Calculated properties

We ran DFT (LDA) on Ti6N5 (C2/m, No. 12) and found that its near-Fermi-level density of states (DOS, window half-width ≈ 0.4 eV) is 0.410 states/eV per atom.
When Sc6RuTe2 (P-62m, No. 189) is calculated with MS-B86bl, the near-Fermi-level density of states (DOS, window half-width ≈ 0.4 eV) is 0.945 states/eV per atom.
When Ga substituting for Si (site 2 of 3) in YFe6Si6 (P6/mmm) (1 in 18) is calculated with DFT-PBEsol, the near-Fermi-level density of states (DOS, window half-width ≈ 0.4 eV) is 0.775 states/eV per atom, the spin polarization near E_F is -47.95 %, the net spin magnetic moment per cell is 20.48 Bohr magnetons and the maximum local spin moment is 1.280 Bohr magnetons.
We ran vdW-DF2 on Mg at the Sc position in ScPtGa (P-6m2, No. 187) (1 out of 12) and found that its near-Fermi-level density of states (DOS, window half-width ≈ 0.4 eV) is 0.615 states/eV per atom.
We ran DFT (r2SCAN) on Y2Co2Ga (P4/mbm) (remark: doubtful: it relaxed to a cell whose proportions differ from the given one's by over 8%) and found that its near-Fermi-level density of states (DOS, window half-width ≈ 0.4 eV) is 0.803 states/eV per atom, its spin polarization near E_F is -31.67 %, its modulus of rigidity (Hill average) is 28.30 GPa, its isotropic Young's modulus in the Voigt–Reuss–Hill (VRH) scheme is 74.91 GPa, its second-order elastic constant C11 is 90.58 GPa and its second-order elastic constant C12 is 46.42 GPa.
We ran DFT-PBEsol on TiTaC2 (P2/m) and found that its near-Fermi-level density of states (DOS, window half-width ≈ 0.4 eV) is 0.288 states/eV per atom.
When neutral antisite Zr on the Pt sublattice in Zr3Ti2Pt3 (P63/mcm, No. 193) (supercell of 32 atoms) is calculated with hybrid DFT (HSE06), the near-Fermi-level density of states (DOS, window half-width ≈ 0.4 eV) is 0.634 states/eV per atom.
We ran HSEsol on iron monoaluminide (Pm-3m, No. 221) and found that its near-Fermi-level density of states (DOS, window half-width ≈ 0.4 eV) is 0.735 states/eV per atom, its spin polarization near E_F is -81.98 % and its maximum local spin moment is 0.949 Bohr magnetons. Experimentally, FeAl (Pm-3m) has an ordered moment of 0 μB (for Fe).